Compound & Space group & Case & Theory & Calculated band gap [eV] & measured \\
\hline
AlSb & F-43m & - & DFT (PBE) & 1.22 & band gap 1.6 eV (sphalerite, 298 K) \\
In2AlAs2Sb & Imm2 & (100) surface, 4.4 Å film & DFT (PBE) & 1.32 & - \\
ordered GaSe0.5S0.5 & P-3m1 & two-dimensional crystal, 2 ML & DFT (LDA) & 1.79 & - \\
AgInW2O8 & P2/c & - & SCAN & 2.24 & AgInW2O8 (P2/c): band gap 3.12 eV (nanostructure, UV-vis diffuse reflectance) \\
Ag(111) surface & Fm-3m & 21.5 Å thick & SCC-DFTB (tight binding) & 0.00 & bulk Ag (Fm-3m): band gap 0 eV (a metal, no gap) \\
W2SSe3 & P21/m & sheet, 1 layer & DFT (LDA) & 1.67 & - \\
SnSiGe2 & R3m & (11-20) surface, 4.2 Å film, hydrogen-capped & rev-vdW-DF2 & 1.71 & - \\
Pr & Fm-3m & - & DFT (PBE) & 0.00 & Pr (phase not stated): band gap 0 eV (metallic, no gap) \\
InAlGaAs3 & C2221 & - & DFT (r2SCAN) & 1.10 & - \\
BaAu2PbO4(010) surface & C2/m & 3.8 Å thick & PW91 & 0.58 & - \\
ordered HgSe0.5Te0.5(11-20) surface & P3m1 & 4.6 Å thick & hybrid DFT (HSE06) & 2.16 & - \\
rocksalt LuS(001) surface & Fm-3m & 10.6 Å thick & DFT (PBEsol) & 0.00 & - \\